First-principles data

LDA predicts that Cu₂InAlO₄ (copper indium aluminum oxide) [P3̄m1, no. 164] has a volume of 11.4 Å3/atom.

r²SCAN gives TaWN₂ (tantalum tungsten nitride) [Pmm2, no. 25] ((001) biaxial strain, ε = +1.5%) a volume of 10.7 Å3/atom.

GGA-PBEsol gives PtPd₂NiSi₄ (platinum palladium nickel silicide) [Pm, no. 6] (external pressure of 1.5 GPa) a distance from Pd to its farthest first-shell neighbor of 2.834 Å and a ΔV/V0 of -0.823 %.

rev-vdW-DF2 gives SnSi₃C₂Ge₂ [Pm, no. 6] (external pressure of 15 GPa) an average DOS within approximately ±0.2 eV of the Fermi level of 0.215 states/eV per atom.

GGA-PBEsol gives HfZrTi2Si8 [C222] (+1.2% shear strain between [100] and [001]) an average nearest-neighbor distance of 2.583 Å, a distance from titanium to the closest atom in its first coordination shell of 2.607 Å and a distance from Ti to its farthest first-shell neighbor of 2.879 Å.

GGA-PBE gives fcc Co (without spin polarization) an average DOS within approximately ±0.4 eV of the Fermi level of 2.137 states/eV per atom.

GGA-PBEsol predicts that CsPbClI2 [Pmmm] (at 1 GPa) has a computed direct gap Eg,dir of 2.281 eV.

LDA gives Mo2S2SeTe [P3m1] (-3% biaxial strain in the (0001) plane) a volume of 18.2 Å3/atom.

GGA-PBE gives Ta₄Mn₂B (tantalum manganese boride) [Fd3̄m, no. 227] a volume of 14.7 Å3/atom.

GGA-PBE gives ScCrO₃ (scandium chromium oxide) [R3c, no. 161] (ferromagnetic (101̄0) sheets with alternating magnetization) a net magnetization of 0.00 Bohr magnetons per atom.

LDA gives ScGa2AlO6 [Cm] (+1.5% biaxial strain in the (001) plane) a distance from Al to its farthest first-shell neighbor of 2.044 Å and an εzz (z normal to the (001) plane) of -0.929 %.

Experimentally, Li2GeO3 (Cmc21) has a = 9.634, b = 5.481, c = 4.843 Å (diffraction, on the paper's own axes). Experimentally, unstrained Li2GeO3 (Cmc21) has a density of 3.5 g/cm³ (single crystal, 293 K, ultrasonic velocity). GGA-PBE predicts that Li₂GeO₃ [Cmc2₁, no. 36] ((010) biaxial strain, ε = +0.5%) has a cell length a of 9.740 Å, a unit-cell edge length b of 5.508 Å, a unit-cell parameter c of 4.956 Å, a ρ of 3.360 g/cm^3, an average nearest-neighbor distance of 1.828 Å and a distance from oxygen to the closest atom in its first coordination shell of 1.738 Å.

r²SCAN predicts that Cu₆SnGe (copper tin germanide) [Pmm2, no. 25] has a volume of 13.2 Å3/atom.

GGA-PBEsol predicts that Al₄PAs₃ [Amm2, no. 38] ((001) biaxial strain, ε = -1.6%) has a cell length a of 3.921 Å, a unit-cell edge length b of 7.838 Å, a unit-cell parameter c of 11.43 Å, a ρ of 3.437 g/cm^3, an average nearest-neighbor distance of 2.407 Å and a distance from aluminum to the closest atom in its first coordination shell of 2.381 Å.

In experiments on unstrained CdTe (cubic, F-43m), the band gap is 1.44 eV (direct). LDA gives zincblende CdTe ((110) biaxial strain, ε = -1%) a computed direct gap Eg,dir of 0.479 eV.

GGA-PBEsol predicts that TaTiC₂ (tantalum titanium carbide) [P4/mmm, no. 123] (+2.4% [100] uniaxial strain) has a volume of 10.6 Å3/atom.

MACE-MPA-0 (machine-learned potential) predicts that Cu2CoMnO4 [I-4m2] (+0.5% biaxial strain in the (001) plane) (remark: doubtful: it relaxed to a cell whose proportions differ from the given one's by over 8%) has a volume of 10.6 Å3/atom.

revTPSS gives Li₂ClF [P4/mmm, no. 123] (+3% [100] uniaxial strain) an energy relative to the unstrained structure of 2.400 meV per atom and a tension-positive uniaxial stress of 2.158 GPa.

AM05 gives TlAuSnF₆ (thallium gold tin fluoride) [P3m1, no. 156] an orientationally averaged effective hole mass (harmonic average) of 5.138 m₀.

GGA-PBEsol gives SnGe₃Si₁₂ [R3m, no. 160] ((0001) biaxial strain, ε = +0.75%) an energy relative to the unstrained structure of 1.311 meV per atom and an average in-plane normal stress (+ tensile, − compressive) of 1.336 GPa.

PET-OMAD-S (machine-learned potential) predicts that NaYAsBr [R3m] (+2% biaxial strain in the (0001) plane) has an energy relative to the unstrained structure of 5.482 meV per atom and an average in-plane normal stress (+ tensile, − compressive) of 1.571 GPa.

GGA-PBE gives Ag₂CdTl intermetallic [Pmm2, no. 25] (-3% [100] uniaxial strain) a distance from Cd to its farthest first-shell neighbor of 3.336 Å and a mean strain normal to the load axis of 0.835 %.

PBEsol+D3 predicts that In5AlN6 [P3m1] (+1.5% biaxial strain in the (0001) plane) has a volume of 15.1 Å3/atom.

PET-OMAD-S+D3(BJ) (machine-learned potential) predicts that HgZnSeTe [P3m1, no. 156] has an enthalpy of formation of -0.21 eV per atom.